Benchmark for Ba2Cu3Se2O2 (I4/mmm)

Lattice constant c
- expt.: 19.689 Å (powder neutron diffraction)
- calculated, GGA-PBEsol: 19.78 Å

Lattice constant a
- expt.: 4.088 Å (powder neutron diffraction)
- calculated, GGA-PBEsol: 4.024 Å